| Crystal | Space group | Case | Method | Remark | Result | experimental value |
|---|---|---|---|---|---|---|
| LiPbTeF | P4/nmm | - | DFT-PBEsol | without LO-TO splitting | highest zone-center phonon 374 cm-1 | - |
| Mo3Se2S2Te2 | Cm | - | r2SCAN+rVV10 | - | hole mass (harmonic mean over directions) 0.994 m_e | - |
| ZrHf4Se8Te2 | P3m1 | - | vdW-DF-cx | - | calculated band gap 0.00 eV | - |
| rhombohedral KNbO3 | R3m | -3% biaxial strain in the (11-20) plane | PET-OMAD-S (machine-learned potential) | - | volume 12.4 Å³/atom | unstrained KNbO3 (P4mm): volume 12.98 Å³/atom (diffraction) |
| ordered Co2Si0.5Ge0.5 | Pmn21 | - | DFT-PBEsol | - | calculated band gap 0.00 eV | - |
| AgHgPS2O2 | C2 | - | DFT-PBEsol | - | formation energy -0.80 eV/atom | - |
| ordered W0.0625Mo0.9375 | Pm-3m | - | PET-OMAD-S (machine-learned potential) | - | lowest optical phonon at the zone centre (negative if imaginary) 130.9 cm⁻¹ | - |
| ZrLa2MgO6 | R-3 | +1% (0001) biaxial strain | DFT-HSE06 | - | volume 13.3 Å³/atom | - |
| CrMo2NbN2 | P4mm | +2% (001) biaxial strain | DFT-PBEsol | - | strain normal to the (001) plane -1.217 % | - |
| ordered SnSe0.5Te0.5 | Pmn21 | ε_[100] = +1.6%, uniaxial | r2SCAN+rVV10 | - | hole mass (harmonic mean over directions) 0.192 m_e; energy relative to the unstrained cell 1.023 meV/atom; uniaxial stress, positive in tension 0.671 GPa | - |
| Ge6SSe4Te | Cm | - | DFT-r2SCAN | - | hole mass (harmonic mean over directions) 0.195 m_e | - |
| CdPb2H6 | I4/mmm | - | DFT-PBEsol | - | density of states within about 0.2 eV of the Fermi level 0.116 states/eV per atom | - |